Computed values

1. TiPt8 (I4/mmm), (411) surface: r²SCAN workfunction 5.29 eV
2. Pb2WO5 (C2/m), (11-1) surface: HSE06, as a correction to r2SCAN+U E$_{vac}$ − E$_C$ (HSE06) 1.98 eV, HSE06 ionisation potential (IP) 5.97 eV
3. Ti3ZnB4 (Pmmm), (001) surface: RPBE adsorption energy of CO calculated with the RPBE functional -3.153 eV
4. CaCuO2 (P4/mmm): r2SCANh calculated E$_g$ 1.64 eV [expt.: band gap 1.5 eV]
5. Cs$_2$HgGeTe$_4$ (I-42m, No. 121): vdW-DF3-opt2 net magnetization 0.00 Bohr magnetons per atom
6. Nd2SiS (Cmcm): r2SCAN+rVV10 (remark: 4f moments left out) net magnetization 0.00 Bohr magnetons per atom
7. LaAl$_3$O$_6$ (C2/c, No. 15), point defect $\mathrm{Cl_{O}}$: the study of a defect in HSE06 (with r2SCAN's lattice and size correction) donor level below the CBM (HSE06) 0.86 eV, acceptor transition level of the defect above the valence band maximum (HSE06) 4.85 eV, deepest defect level from the nearest band edge (HSE06) 0.86 eV
8. Sr$_{10}$Fe$_{10}$O$_{27}$ (Pmm2, No. 25): r²SCAN ρ 5.42 g cm⁻³, energy above the convex hull of competing phases 27 meV atom⁻¹, cohesive energy per atom 5.34 eV per atom, electronic DOS g(E$_F$) 0.10 per eV per atom
9. CdMoTeO$_6$ (P-42$_1$m, No. 113): r2SCAN, of the electrons alone, at long wavelengths n$_{max}$ − n$_{min}$ 0.229, RI 2.112 [expt.: size of the birefringence 0.2219 (at 1546.7 nm, optically negative, ordinary less extraordinary index)]
10. Ag$_8$Hg$_3$Ge$_4$MoO$_{16}$ (C2, No. 5): r²SCAN bulk modulus B$_0$ 68 GPa
11. Cs12Ir3MoF28 (Immm): r²SCAN bulk modulus B$_0$ 25 GPa
12. Ti$_2$ZnN MAX phase: PBEsol ρ 5.70 g cm⁻³, energy above the convex hull of competing phases 42 meV atom⁻¹, electronic DOS g(E$_F$) 0.52 per eV per atom
13. Cu2TiSe3 (C2/m): HSE06 calculated minimum direct energy gap 0.97 eV
14. Mg$_3$In$_2$Se$_6$ (Cc, No. 9): r²SCAN net magnetization 0.00 Bohr magnetons per atom
15. Na$_2$Zn$_2$Se$_3$ (C2/c, No. 15): HSE06 calculated E$_g$ 2.57 eV
16. Cd$_5$Al$_2$Te$_8$ (I-4m2, No. 119): HSE06 calculated E$_g$ 1.97 eV